Computed values

r²SCAN run on Mg2Cd2Zn2SO5 (space group C2) finished: lowest optical phonon at the zone centre (negative if imaginary) = 78.94 cm⁻¹
PBEsol run on CoNi5 (space group P4/mmm) finished: transverse speed of sound in a polycrystal = 3.509 km/s, elastic Debye temperature = 534.2 K
PBEsol run on Pt7Zn (space group Fm-3m) finished: volume = 14.8 Å³/atom
r²SCAN run on ZrS2 (space group Fd-3m) (remark: without LO-TO splitting) finished: top optical phonon = 330 cm-1; vs experimental value: ZrS2 (P-3m1): highest zone-centre phonon = 335 cm⁻¹ (Raman at room temperature)
r²SCAN run on ZnPb3S3Se (space group R3m) finished: energy of formation = -0.61 eV/atom
PBEsol run on Ag2Ga2SeSTe2 (space group C2), (001)-plane biaxial strain: +1%, cell clamped out of plane finished: energy relative to the unstrained cell = 1.770 meV/atom, mean in-plane stress, positive in tension = 1.088 GPa
rev-vdW-DF2 run on Zr6In2N (space group Fm-3m) finished: energy of formation = -0.63 eV/atom
r²SCAN run on Ta2InC (space group R3m) finished: energy of formation = -0.49 eV/atom
r2SCAN+D3(BJ) run on CuNb3O8 (space group C2/c) finished: mean electron mass = 1.42 m_e
SevenNet-0 (machine-learned potential) run on CuPt7Ge2 (space group Cm) (remark: without LO-TO splitting) finished: top optical phonon = 221 cm-1
r²SCAN run on Y2Ge2O7 (space group C2/m) finished: density = 4.659 g/cm³, mean distance to the nearest neighbour = 1.838 Å, lattice constant a = 7.004 Å, lattice constant b = 9.138 Å, lattice constant c = 4.956 Å, β of the conventional cell = 102.1 °
TPSSh run on ordered Al1.5Ga0.5Te3 (space group P1) (remark: doubtful: it includes the strain energy of another functional's geometry) finished: energy of mixing from Al2Te3 and Ga2Te3 in the Imm2 structure = 0.372 meV/atom
SCAN+rVV10 run on BiSI (space group P21/m), on the lattice of BiSBr finished: calculated smallest direct gap = 1.793 eV; vs experimental value: unstrained BiSI (Pnma): smallest direct gap = 1.63 eV (room-temperature photoluminescence peak)
LDA run on In3P2As (space group P-3m1), -0.5% [0001] uniaxial strain finished: density of states within about 0.2 eV of the Fermi level = 0.492 states/eV per atom
optB86b-vdW run on Ti3Ru (space group Immm) finished: calculated band gap = 0.00 eV
HSE06 run on CrSeTe (space group P3m1) finished: density of states within about 0.2 eV of the Fermi level = 0.348 states/eV per atom, spin polarisation near the Fermi level = 20.39 %, largest spin moment on one atom = 3.136 μB
HSE06 run on ferroelectric LiTaO3 (space group R3c) finished: calculated smallest direct gap = 4.917 eV; vs experimental value: smallest direct gap = 4.9 eV (298 K)
r²SCAN run on Cd2HgS3 (space group P63mc) finished: calculated smallest direct gap = 0.832 eV
BEEF-vdW run on WSi2C3 (space group Imm2), +0.75% uniaxial strain along [001] finished: volume = 11.4 Å³/atom
PET-OMat-S (machine-learned potential) run on Sc2RuFe (space group P4/mmm) finished: shear modulus (Hill average) = 38.88 GPa, Young's modulus (Hill average) = 96.88 GPa, elastic constant C11 = 124.3 GPa, elastic constant C12 = 41.61 GPa, elastic constant C13 = 32.64 GPa, elastic constant C33 = 111.2 GPa
GW (G0W0@HSE06) run on RbKCa2Sb2 (space group P4mm) finished: calculated smallest direct gap = 2.736 eV
PBEsol run on W2Mo2Si7Ge (space group I4mm), at 1.5 GPa finished: calculated band gap = 0.00 eV
PET-MAD-S 1.6 (machine-learned potential) run on BaMg2AgGa (space group I4mm) finished: volume = 26.0 Å³/atom
PBEsol run on NbGeAs (space group P4/nmm) finished: phonon-limited resistivity at 300 K = 55.1 μΩ cm